Calculated properties

formula, symmetry, experimental value, functional, remark, highest zone-center phonon frequency [cm-1]
Heusler Co2HfSn, Fm-3m, -, r²SCAN, without LO-TO splitting, 202
tetradymite (Bi₂Te₂S), -, -, r²SCAN+rVV10, without LO-TO splitting, 203
BaO, P6₃/mmc, BaO (Fm-3m): highest zone-centre phonon = 146 cm⁻¹ (infrared TO mode), r²SCAN, without LO-TO splitting, 418
RbPO₂F₂, Pnma, -, r²SCAN, without LO-TO splitting, 1322
GeAs2Te4, R-3m, -, r²SCAN+rVV10, has imaginary modes; without LO-TO splitting, 196
clinosafflorite (CoAs₂), -, -, r²SCAN, without LO-TO splitting, 323
ReOF₄, C2/c, -, r²SCAN+rVV10, without LO-TO splitting, 1128
CaYGa3O7, Cmm2, -, r²SCAN, has imaginary modes; without LO-TO splitting, 807